DFT results

Measurements on MnCrF5 (C2/c) find a = 8.586, b = 6.291, c = 7.381 Å (structure determination, on the paper's own axes). At the PBE+U level, MnCrF₅ [C2/c, #15] shows a unit-cell parameter a of 8.768 Å, a b-axis lattice constant of 6.412 Å, a unit cell dimension c of 7.528 Å and a conventional unit cell angle β of 115.5 °.
At the PBE level, LiMg6GaO8 [P4/mmm] (-2% uniaxial strain along [110]) (remark: doubtful) shows a direction-averaged hole mass mh (harmonic mean) of 1.319 m0.
At the PBE level, TiVCo₂Si₂ [Pmn2₁, #31] shows a unit-cell parameter a of 3.622 Å, a b-axis lattice constant of 6.034 Å, a unit cell dimension c of 6.876 Å, a mass density of 6.030 g/cm^3, an average nearest-neighbour interatomic distance of 2.359 Å and a shortest center-to-vertex distance in the V coordination polyhedron of 2.542 Å.
At the PBEsol level, B4P3N [P-43m] shows an enthalpy of formation of -0.33 eV atom⁻¹.
At the r²SCAN level, Ba₄PbZr₅O₁₅ [P4/mmm, #123] shows a calculated band-gap energy of 3.76 eV.
At the LAK level, cubic LaAlO3 [Pm-3m] (+1% biaxial strain in the (001) plane) shows an energy difference ΔE with respect to the unstrained lattice of 2.135 meV/atom and a mean biaxial stress (tension positive) of 3.667 GPa.
At the HSEsol level, a 2D sheet of W₂S₃Se (remark: doubtful) shows an EA of 3.42 eV.
As measured, CaSnO3 (Pm-3m) has a volume of 10.97 Å³/atom (diffraction). At the SevenNet-l3i5 (machine-learned potential) level, cubic CaSnO₃ shows a cell volume per atom of 13.4 Å³/atom.
At the MACE-MPA-0+D3(BJ) (machine-learned potential) level, In₄Sb₃P [P4̄3m, #215] (+1.5% uniaxial strain along [110]) shows an energy difference ΔE with respect to the unstrained lattice of 1.071 meV/atom and a uniaxial normal stress (compression negative) of 0.699 GPa.
At the LDA level, Ga₂SbCl [P6̄m2, #187] shows a cell volume per atom of 26.0 Å³/atom.
According to r2SCAN+rVV10, a 2D sheet of MoSeTe (remark: doubtful) has an electron effective mass of 0.63 m0.
Experiment gives NaNiF3 (perovskite, Pnma) an ordered moment of 2.2 μB (for Ni, neutron diffraction). At the r²SCAN level, NaNiF3 [Cmcm] shows a maximum spin magnetic moment on a single atom of 1.762 μB.
According to SevenNet-l3i5 (machine-learned potential), MgPbO₂ [P4/nmm, #129] (remark: doubtful: it includes the strain energy of another functional's geometry) has an enthalpy of formation of -1.69 eV atom⁻¹.
According to PBE, HgCdSeTe [R3m, #160] has a cell volume per atom of 33.5 Å³/atom.
According to PBE, Cu₂Ge [P6₃/mmc, #194] (at 6 GPa) has a calculated band-gap energy of 0.00 eV.
In the lab, GdFe5 (P6/mmm) shows a volume of 14.36 Å³/atom (diffraction). At the PBEsol level, GdFe5 [P6/mmm] shows a cell volume per atom of 13.5 Å³/atom.